First-principles data

Ba<sub>2</sub>FeZr<sub>3</sub>F<sub>20</sub> (P1); HSE06; calculated min. direct gap: 2.96 eV
Cu<sub>2</sub>HgIn<sub>2</sub>S<sub>5</sub> (C222<sub>1</sub>); HSE06+D3; calculated min. direct gap: 1.13 eV; calculated energy gap including spin-orbit interaction: 1.12 eV; theoretical density: 5.56 g cm⁻³; decomposition energy ΔE<sub>d</sub> (compound minus competing phases): 5 meV atom⁻¹
Sb<sub>2</sub>SiSe<sub>4</sub> (R-3m); HSE06; calculated min. direct gap: 0.18 eV; calculated energy gap including spin-orbit interaction: 0.09 eV
β-MoSi<sub>2</sub> (P6<sub>2</sub>22); HSE06; calculated min. direct gap: 1.11 eV; calculated energy gap including spin-orbit interaction: 0.53 eV
CoSbS (P2<sub>1</sub>3); r2SCANh; calculated min. direct gap: 1.60 eV; theoretical density: 7.16 g cm⁻³; decomposition energy ΔE<sub>d</sub> (compound minus competing phases): 168 meV atom⁻¹ [observed: density = 7.08 g/cm³ (ullmannite type, high-pressure modification, 298 K, X-ray density); CoSbS (Pbca): band gap = 0.69 eV (polycrystal, Arrhenius slope of the intrinsic resistivity above 700 K)]
CuNbO<sub>3</sub> (R3c); HSEsol; calculated min. direct gap: 2.09 eV; theoretical density: 6.29 g cm⁻³; decomposition energy ΔE<sub>d</sub> (compound minus competing phases): 70 meV atom⁻¹ [observed: CuNbO3 (C2/m): smallest direct gap = 2.09 eV (powder, diffuse reflectance)]
LiMn(CO<sub>3</sub>)<sub>2</sub> (P-1); HSE06; calculated min. direct gap: 3.12 eV
Ag<sub>2</sub>ZnSnTeSe<sub>3</sub> (Cm); HSE06; calculated min. direct gap: 0.48 eV; calculated energy gap including spin-orbit interaction: 0.41 eV